Simulation summary

compound  symmetry  case  theory  remark  result  experiment
PdAu2Al4  R-3m  -  SevenNet-l3i5 (machine-learned potential)  -  V/N 18.2 Å3/atom  -
Ge1 Pd2 Si1  P2₁  at the lattice parameters of Ni₂GeSi  LAK  -  theoretical electronic band gap 0.00 eV  -
Ge7 Si1  P4̄m2  +3% strain along [001], no Poisson relaxation  GGA-PBEsol  -  ΔE vs. the undeformed cell 7.390 meV atom⁻¹; σ_uniaxial (tensile > 0) 3.322 GPa  -
MnSn2  I4/mcm  +1.2% biaxial strain in the (110) plane  PET-OMat-S (machine-learned potential)  -  V/N 19.8 Å3/atom  unstrained MnSn2 (I4/mcm): volume 19.94 Å³/atom (157 K, diffraction)
HfMoSnS6  Cm  -  r²SCAN+rVV10  -  theoretical electronic band gap 0.00 eV  -
Sc2Sb2Se3Te3  Imm2  -  GGA-PBEsol  -  ΔH_f -0.60 eV per atom  -
As1 Au2 Cs4 P1  Amm2  uniaxial strain ε = -1.6% along [100]  HSE  -  first-shell As bond distance (max.) 2.512 Å  -
Ge1 Si8 Sn1  Imm2  -  HSE  -  theoretical lowest direct band-gap energy E_dir 0.827 eV  -
As1 Cs1 I6 Li2  R3̄  -  MACE-MPA-0 (machine-learned potential)  -  B_0 8 GPa  -
Cr1 Pt6 Zr1  P4/mmm  at the lattice parameters of VCrPt₆  BEEF-vdW  -  near-Fermi-level density of states (DOS, window half-width ≈ 0.2 eV) 0.901 states/eV per atom; spin polarisation of the electronic states near the Fermi level 54.33 %; largest on-site spin moment 2.902 μ_B  -
Mn2AlGaGe2  Imma  no spin  AM05  -  near-Fermi-level density of states (DOS, window half-width ≈ 0.4 eV) 1.002 states/eV per atom  -
Se8 Sn3 W1  P2/m  -  rev-vdW-DF2  -  ΔH_f -0.30 eV per atom  -
MnPt3O8  R-3m  -  rev-vdW-DF2  -  ΔH_f -0.87 eV per atom  -
Ca1 Nb1 O6 V1  Cm  strained +4.5% in shear between [010] and [100]  Hartree-Fock  -  theoretical lowest direct band-gap energy E_dir 12.53 eV  -
LaScAl2O6  P4/mmm  -  GW (G0W0@PBE)  -  theoretical lowest direct band-gap energy E_dir 3.841 eV  -
Al2 O1 Ti6  P3̄m1  -  LDA  doubtful: it includes the strain energy of another functional's geometry  ΔH_f -0.94 eV per atom  -
chalcopyrite AgGaS₂  -  biaxial ε_∥ = +1.6%, (100) plane  GW (G0W0@HSE06)  -  theoretical electronic band gap 2.53 eV  unstrained AgGaS2 (I-42d): band gap 2.73 eV
C₁₆H₁₀HgN₄O₂  P1̄  -  TASK  -  electron effective mass m* 1.24 m_e  -
Ag1 Cu1 Ga2 O4  P6̄m2  -  MACE-MPA-0 (machine-learned potential)  -  ΔH_f -1.42 eV per atom  -
Sc2AlNbO7  C2/m  C2/m order with 100% unlike pairs  AM05  -  theoretical electronic band gap 3.76 eV  -
Ag2 Ge1 S3  Cmc2₁  uniaxial strain ε = -1.2% along [010]  PET-MAD-S 1.6 (machine-learned potential)  -  V/N 22.3 Å3/atom  unstrained Ag2 Ge1 S3 (Cmc21): volume 22.06 Å³/atom (diffraction)
As1 La2 Se1  P4/mmm  -  PET-OMat-S (machine-learned potential)  -  V/N 29.0 Å3/atom  -
Hf3NbCN3  Amm2  -  LAK  doubtful: it includes the strain energy of another functional's geometry  ΔH_f -1.52 eV per atom  -
fergusonite LuNbO₄  C2/c  uniaxial strain ε = +1% along [010]  r²SCAN  -  electron effective mass m* 1.80 m_e  -